Simulation summary

r2SCAN+D3(BJ) predicts that HfZr2TiSe8 (No. 10) (+0.5% biaxial strain in the (100) plane) has a volume of 24.7 Å³/atom.

DFT-PBEsol predicts that 14H-SiC (P3m1) (at 2.5 GPa) (remark: doubtful: the differences between the cells may be largely numerical noise or rounding) has a calculated minimum direct band gap of 2.798 eV. Experiment gives SiC (3C, F-43m) at ambient pressure a smallest direct gap of 6.0 eV (298 K).

DFT-PBE predicts that MnFe2Pd (No. 187) (remark: doubtful) has a volume of 12.3 Å³/atom.

DFT-r2SCAN gives CaSrTi2O6 (No. 25) (-1.5% biaxial strain in the (001) plane, other dimensions held) a m_e* of 0.62 m_0.

r2SCAN+D3(BJ) gives AlB7N8 (No. 42) (at 1 GPa) a longest Al–neighbour distance in the first coordination sphere of 1.649 Å and a relative volume change of -2.531 %.

DFT-PBE predicts that marcasite RuP2 has a crystallographic density D_x of 6.133 g/cm^3, an average nearest-neighbor distance ⟨d_NN⟩ of 2.287 Å, a lattice parameter along the a axis of 5.141 Å, a unit-cell parameter b of 5.922 Å, a c of 2.900 Å and an average distance from the P site to its 4 nearest neighbors of 2.344 Å. Experiment gives it a density of 6.256 g/cm³ (loellingite, 298 K) and a = 5.117, b = 5.891, c = 2.871 Å (diffraction, on the paper's own axes).

DFT-PBEsol gives ZrN (No. 225) (on the lattice of TiN) a B_0 of 669 GPa. In the lab, unstrained ZrN (cubic rocksalt, Fm-3m) shows a bulk modulus of 249 GPa.

PBE+U predicts that Sr3Ni2MoO9 (No. 194) has an E_f of -2.25 eV atom⁻¹.